Simulation summary

When MgVO2 in R-3m is calculated with DFT (PBE), the largest atomic moment is 2.23 μB and the magnetisation is 0.87 T.
We ran r²SCAN+U on Li4Ni5O10 in C2/m and found that its largest atomic moment is 1.66 μB, its magnetisation is 0.00 T and its lead of parallel spins over the best other order is -1 meV per magnetic atom.
We ran r²SCAN+rVV10 on BeCrHO3 in P-3m1 and found that its largest atomic moment is 2.35 μB, its magnetisation is 0.00 T and its lead of parallel spins over the best other order is -82 meV per magnetic atom.
When Al4Cu4Mn4Y in I4/mmm is calculated with r2SCAN meta-GGA, the largest atomic moment is 3.44 μB and the lead of parallel spins over the best other order is -246.4 meV per magnetic atom.
We ran r²SCAN+U+rVV10 on Cl6CuFe in R3 and found that its largest atomic moment is 4.04 μB, its magnetisation is 0.00 T and its lead of parallel spins over the best other order is -3 meV per magnetic atom.
When I4MnTl2 in Cmmm is calculated with r²SCAN+U+rVV10, the largest atomic moment is 4.65 μB, the magnetisation is 0.00 T and the lead of parallel spins over the best other order is -1 meV per magnetic atom.
We ran DFT (PBE) on LuMnC in P42/mmc and found that its largest atomic moment is 2.04 μB, its magnetisation is 0.00 T, its size of the spin polarisation at Fermi level is 0.0 % and its lead of parallel spins over the best other order is -110 meV per magnetic atom.
We ran r²SCAN+U on CoKO6TlW in Imm2 and found that its largest atomic moment is 2.85 μB, its magnetisation is 0.00 T, its size of the spin polarisation at Fermi level is 0.0 % and its lead of parallel spins over the best other order is -19.7 meV per magnetic atom.
We ran r²SCAN+rVV10 on Y8As3I8 in P2/m (remark: the magnetic order is undecided) and found that its largest atomic moment is 0.25 μB, its magnetisation is 0.00 T, its size of the spin polarisation at Fermi level is 0.0 % and its lead of parallel spins over the best other order is -0.6 meV per magnetic atom.
When C3Cr2Y2 in C2/m is calculated with r2SCAN meta-GGA, the largest atomic moment is 0.78 μB, the magnetisation is 0.00 T, the size of the spin polarisation at Fermi level is 0.0 % and the lead of parallel spins over the best other order is -8.6 meV per magnetic atom.
We ran r²SCAN+rVV10 on perovskite YTiO3 in Pnma and found that its largest atomic moment is 0.64 μB, its magnetisation is 0.20 T and its lead of parallel spins over the best other order is 10.5 meV per magnetic atom. As measured, it has an ordered moment of 0.77 μB (powder, for Ti, low temperature, neutron diffraction) and a net moment of 0.168 μB/atom (in a field of 7 T along the easy axis, at 5 K, by SQUID magnetometry, on a single crystal).
When AlCoCu2S4 in P-4m2 is calculated with r2SCAN meta-GGA, the largest atomic moment is 2.16 μB, the magnetisation is 0.00 T, the size of the spin polarisation at Fermi level is 0.0 % and the lead of parallel spins over the best other order is -38 meV per magnetic atom.
When Cl2S5V6 in Cm is calculated with r2SCAN meta-GGA, the largest atomic moment is 2.32 μB, the magnetisation is 0.00 T and the lead of parallel spins over the best other order is -302 meV per magnetic atom.
When CoLi2O4Si in Cm is calculated with r²SCAN+U, the largest atomic moment is 2.49 μB, the magnetisation is 0.00 T and the lead of parallel spins over the best other order is -21 meV per magnetic atom.
We ran r²SCAN+rVV10 on VOCl2 in C2/c and found that its largest atomic moment is 0.69 μB, its magnetisation is 0.00 T and its lead of parallel spins over the best other order is -5 meV per magnetic atom.
We ran r²SCAN+U+rVV10 on Cl5CrK3 in Cmcm and found that its largest atomic moment is 3.51 μB, its magnetisation is 0.00 T and its lead of parallel spins over the best other order is -5.7 meV per magnetic atom.
We ran r2SCAN meta-GGA on BNU2 in R-3m and found that its largest atomic moment is 1.65 μB, its magnetisation is 0.00 T, its size of the spin polarisation at Fermi level is 0.0 % and its lead of parallel spins over the best other order is -23.5 meV per magnetic atom.
We ran DFT (PBE) on K4Cr3F12 in P4/mmm and found that its largest atomic moment is 2.90 μB, its magnetisation is 0.41 T, its size of the spin polarisation at Fermi level is 100 % and its lead of parallel spins over the best other order is 16 meV per magnetic atom.
We ran r2SCAN meta-GGA on Bi2EuIO4 in P4/mmm and found that its largest atomic moment is 6.01 μB, its magnetisation is 0.00 T and its lead of parallel spins over the best other order is -3 meV per magnetic atom.
When HgMn4Te4 in I4/mmm is calculated with r²SCAN+rVV10, the largest atomic moment is 4.19 μB, the magnetisation is 0.00 T and the lead of parallel spins over the best other order is -339 meV per magnetic atom.
We ran r²SCAN+rVV10 on Br4Eu3Mg2P2 in P-3m1 (remark: the magnetic order is undecided) and found that its largest atomic moment is 6.88 μB, its magnetisation is 0.77 T and its lead of parallel spins over the best other order is 0.0 meV per magnetic atom.
When Br4MnTi in P-3m1 is calculated with r²SCAN+U+rVV10, the largest atomic moment is 4.56 μB, the magnetisation is 0.00 T and the lead of parallel spins over the best other order is -10 meV per magnetic atom.
We ran r2SCAN meta-GGA on NpOsB4 in Pbam (remark: the magnetic order is undecided) and found that its largest atomic moment is 3.00 μB, its magnetisation is 0.00 T, its size of the spin polarisation at Fermi level is 0.0 % and its lead of parallel spins over the best other order is -5 meV per magnetic atom.
When CaCoMnO5 in P-1 is calculated with r²SCAN+U, the largest atomic moment is 2.55 μB, the magnetisation is 0.00 T and the lead of parallel spins over the best other order is -20 meV per magnetic atom.
When La2MnO6Pb in Fm-3m is calculated with r²SCAN+U, the largest atomic moment is 3.75 μB, the magnetisation is 0.00 T, the size of the spin polarisation at Fermi level is 0.0 % and the lead of parallel spins over the best other order is -151.8 meV per magnetic atom.
When rutile F2Mn in P42/mnm is calculated with HSE06+D3, the largest atomic moment is 4.25 μB, the magnetisation is 0.00 T and the lead of parallel spins over the best other order is -24 meV per magnetic atom. Experiment gives it an ordered moment of 5 μB (rutile, for Mn).
When CrF3Rb in P3121 is calculated with r²SCAN+U, the largest atomic moment is 3.11 μB and the magnetisation is 0.61 T.
When Mn5O12Rb3 in P-1 is calculated with r2SCAN meta-GGA (remark: the magnetic order is undecided), the largest atomic moment is 2.42 μB, the magnetisation is 0.34 T, the size of the spin polarisation at Fermi level is 100 % and the lead of parallel spins over the best other order is -14 meV per magnetic atom.
When MnRh2Zn in Fm-3m is calculated with r2SCAN meta-GGA, the largest atomic moment is 3.74 μB, the magnetisation is 0.00 T, the size of the spin polarisation at Fermi level is 0.0 % and the lead of parallel spins over the best other order is -158.3 meV per magnetic atom.
When F3Pd in P-31c is calculated with r2SCAN meta-GGA, the largest atomic moment is 1.26 μB, the magnetisation is 0.00 T and the lead of parallel spins over the best other order is -42 meV per magnetic atom. When F3Pd (LiSbF6 type, R-3) is measured, the saturation moment per atom is 0.225 μB (4.2 K, magnetization vs 1/H). When F3Pd (R-3) is measured, the ordered moment is 1.75 μB (powder, for Pd, neutron diffraction).
When CrNaO6Si2 in C2/c is calculated with r2SCAN meta-GGA, the largest atomic moment is 2.40 μB, the magnetisation is 0.33 T and the lead of parallel spins over the best other order is 1 meV per magnetic atom. In experiments on it, the ordered moment is 2.3 μB (for Cr).
When Mn2TiO5 in P-1 is calculated with r²SCAN+U (remark: the magnetic order is undecided), the largest atomic moment is 3.33 μB, the magnetisation is 0.00 T and the lead of parallel spins over the best other order is -7.6 meV per magnetic atom.